Formula; Symmetry; Functional; Volume [Å³/atom]; measured
GaAlS3; Cc; r2SCAN; 21.9; -
ZrCr4P2; P42/mnm; r2SCAN; 13.6; -
K2Mn(BO3)2; R-3m; r2SCAN+rVV10; 11.2; -
CsTlSnTe3; Cmcm; PBE; 45.5; -
KNaNbOF5; P4/nmm; r2SCAN+rVV10; 16.2; KNaNbOF5 (Pna21): volume = 15.75 Å³/atom (153 K, diffraction)
lithium osmate (LiOsO3); P63; r2SCAN; 10.4; -
Ta4CrB3; I4/mcm; r2SCAN; 12.3; -
CsIr2O6; Fd-3m; PBE; 14.8; -